How well do first-principles methods describe (NH4)2SO4 (Pna21)?

Volume
- calculated, r2SCAN+rVV10: 8.01 Å³/atom
- measured: 8.27 Å³/atom (180 K, diffraction)